Simulation summary

compound; symmetry; system; method; remark; result; measured
scandium aluminate (ScAlO₃); P6₃/mmc; -; r2SCAN meta-GGA; -; volume 10 Å³/atom; ScAlO3 (Pnma): volume = 9.30 Å³/atom (283 K, diffraction)
Hg₄Se₃S₅O₂₈(010) slab; P1; -; r2SCAN+rVV10; -; "semilocal ionisation energy 8.81 eV; semilocal electron affinity 6.10 eV"; -
K2PtGe; P-3m1; -; r2SCAN meta-GGA; -; volume 33 Å³/atom; -
Th₃In; Pm-3m; -; DFT (PBE); -; formation energy -0.2 eV/atom; -
SnGeO₃; R-3; -; G0W0 with the Bethe-Salpeter equation (from r2SCAN); estimated for the indirect exciton, with the direct one at 4.40 eV; calculated optical gap by G0W0 and the Bethe-Salpeter equation 3.50 eV; -
ReRh₂Pt; P4mm; -; DFT (PBEsol); -; net magnetic moment 0.0 μB/atom; -
PbMgF₆; R-3; -; r2SCAN+rVV10; -; "holes' distance to the next band at their edge 0.14 eV; holes' least distance to the next band, among the states near their edge 0.00 eV"; -
{Lu6Y6}[Al4Mg2Sc2](Al5Ga5Si2)O48:Ce; -; -; ΔSCF with PBEsol; -; emission energy 2.504 eV; -
bismuth uranate (Bi₂UO₆); P-3m1; -; HSE06 hybrid DFT; -; calculated least direct gap 3.14 eV; -
ThVB₄; Cmmm; -; r2SCAN meta-GGA; -; "density 8.19 g/cm³; energy above competing phases 0 meV/atom; cohesive energy 6.61 eV/atom; states at Fermi level 0.09 per eV per atom"; -
CrTi₆S₈; Pm; -; r2SCAN meta-GGA; -; calculated band gap 0.0 eV; -
AuMo₆S₈(3-2-12) slab; R-3; -; r2SCAN meta-GGA; -; work function 5.5 eV; -
Nd₂MgN₂Se; P6₃/mmc; -; r2SCAN meta-GGA; 4f moments left out; net magnetic moment 0.0 μB/atom; -
tellurium (Te); R-3m; -; r2SCAN+rVV10; -; "density 6.64 g/cm³; cohesive energy 2.44 eV/atom; states at Fermi level 0.539 per eV per atom"; "Te (P3121): cohesive energy = 2 eV per atom (0 K); Te (rhombic): density = 6.24 g/cm³ (293 K)"
Th₁₀Sn₇(10-10) slab; P-31m; -; DFT (PBE); -; surface energy 1.1 J/m2; -
TiN: the TiN(001) surface with 1 Al and 2 H added, structure 0d10fc; -; -; PBEsol; -; energy from the start -0.02 eV; -
CuZnP; Pnma; -; r2SCAN meta-GGA; -; "density 6.24 g/cm³; energy above competing phases 101 meV/atom; cohesive energy 3.03 eV/atom; states at Fermi level 0.05 per eV per atom"; -
wurtzite-stannite Cu2ZnGeS4; Pmn21; -; r2SCAN meta-GGA; -; volume 19 Å³/atom; -
BaSrPtAg; Pmmn; -; DFT (PBE); -; formation energy -0.5 eV/atom; -
La3PtGe2; Pnma; -; r2SCAN meta-GGA; -; volume 27 Å³/atom; -
Hf₈Hg₅C₇; R-3m; -; r2SCAN+rVV10; -; net magnetic moment 0.0 μB/atom; -
Ca2LaSiN; P4/mmm; (101) surface; r2SCAN+rVV10; -; surface energy 1.1 J/m2; -
Ca₃BiBr₃; Pm-3m; -; r2SCAN+rVV10; -; "density 4.14 g/cm³; energy above competing phases 19 meV/atom; cohesive energy 3.81 eV/atom"; -
manganese(III) oxychloride (MnOCl); P2₁/m; -; r2SCAN+rVV10; -; "largest atomic moment 3.23 μB; magnetisation 0.00 T; lead of parallel spins over the best other order -51 meV per magnetic atom"; -